Simulation summary

ordered ZnS0.5Te0.5 (P3m1), (11-20) face, slab thickness = 6.1 Å | PBEsol+D3(BJ) (remark: doubtful: it includes the strain energy of another functional's geometry) | surface energy: 0.53 J/m2
B20 MnGe, (001) face, slab thickness = 4.6 Å | LDA | mean distance to the nearest neighbour: 2.354 Å | distance between the film's outermost nuclei: 3.122 Å | shortest distance between two atoms: 2.297 Å
calcium lead titanium oxide CaPbTi2O6 (I-42m) | PBE | theoretical band gap: 1.91 eV
PbSe (Cmcm), sheet, 4 layers | rev-vdW-DF2 | cleavage energy: 0.46 J/m2
delta′-NbN (P63/mmc) | PBE | lattice constant a: 2.985 Å | lattice constant c: 5.564 Å [lab value: a = 2.968, c = 5.549 Å (δ', anti-NiAs type, 298 K)]
ordered In0.25Ga0.5Al0.25P (Cm), (010) face, slab thickness = 3.9 Å | PBEsol | ionization potential: 5.79 eV
HfZrSe6, sheet | HSE06 (remark: doubtful) | electron affinity: 4.75 eV
zirconium carbide ZrC (R3m), (11-20) face, slab thickness = 9.9 Å | LDA | theoretical band gap: 0.00 eV
intermetallic NaGa4 (I4/mmm), Zr dopant on a Na site (Zr_{Na}), 1/5 substitution | PET-MAD-S 1.6 (machine-learned potential) | substitution energy: 0.32 eV
L10 NiPt, (110) face, slab thickness = 11.5 Å | PBE | surface energy: 2.01 J/m2
Hf2Se3Te (P3m1), S substituting for Se (site 1 of 3), 1 in 12 | PBE+D3(BJ) | density of states within about 0.4 eV of the Fermi level: 0.402 states/eV per atom
cubic diamond (C), (110) face, 12.6 Å layer with hydrogen surface passivation | rSCAN (remark: doubtful: it includes the strain energy of another functional's geometry) | surface energy relative to the bulk and H2 molecules: -0.902 J/m²
Si5C3 (P3m1) | MEAM (force field) | volume: 12.6 Å³/atom
TaNbN2 (P-6) | PBEsol | lattice constant a: 5.186 Å | lattice constant c: 5.792 Å
yttrium cadmium indium oxide YCdInO4 (R3m) | HSE06@PBE | theoretical widest gap near the Fermi level: 2.465 eV | theoretical gap between filled and empty levels: 2.465 eV
TaNb2N3 (P-6m2) | PBEsol | density of states within about 0.4 eV of the Fermi level: 0.108 states/eV per atom
FeB-type TiSi (Pnma) | TPSS | density of states within about 0.4 eV of the Fermi level: 0.405 states/eV per atom
beta-HgS (F-43m) | PET-MAD-S 1.6 (machine-learned potential) | bulk modulus: 54 GPa [lab value: HgS (cinnabar): bulk modulus = 19.4 GPa (isothermal, powder XRD)]
yttrium niobium oxide YNbO4 (P21) | PBEsol | volume: 11.8 Å³/atom [lab value: YNbO4 (C2/c): volume = 12.36 Å³/atom (diffraction)]
InAlNSb (P3m1), (11-20) surface, 5.8 Å film | PBEsol | surface energy: 0.42 J/m2
Sn4PbS3Te2 (R3m), (11-20) face, slab thickness = 8.6 Å | HSE06 | electron affinity: 3.40 eV
CdZnSe2 (P3m1), (11-20) surface, 10.5 Å film | Stillinger-Weber (force field) | surface energy: 0.83 J/m2
SnC3Si8 (Cm) | LDA (remark: doubtful: it includes the strain energy of another functional's geometry) | formation energy: 0.22 eV/atom
α-cristobalite GeO2, (001) face, slab thickness = 7.2 Å | SevenNet-0 (machine-learned potential) | surface energy: 1.35 J/m2
B33 ZrNi (Cmcm) | optB88-vdW | density of states within about 0.4 eV of the Fermi level: 0.834 states/eV per atom
titanium sulfide TiS2 (P-3m1), nanosheet, 2-layer slab | r2SCAN+rVV10 | ionization potential: 6.09 eV
ordered Na2ZnSn0.5Ge0.5O4 (P-1) | LDA | formation energy: -1.99 eV/atom
In2AlAsSb2 (Imm2), (010) face, slab thickness = 13.2 Å | HSE06@PBE | theoretical smallest direct gap: 0.956 eV
Si2CGe (P3m1), (11-20) face, slab thickness = 5.2 Å | LDA | work function: 5.04 eV
TiGeSi (C2/c), neutral Ge-on-Ti antisite, 36-atom cell | RPBE | density of states within about 0.4 eV of the Fermi level: 0.424 states/eV per atom
trigonal Te (P3121), (10-11) face, slab thickness = 9.6 Å | WC (remark: doubtful: it includes the strain energy of another functional's geometry) | surface energy: 0.24 J/m2
3R-AgGaO2, neutral O interstitial (O_{i}), 28-atom simulation cell, with respect to the elemental phases | MACE-MPA-0 (machine-learned potential) | formation energy: 1.71 eV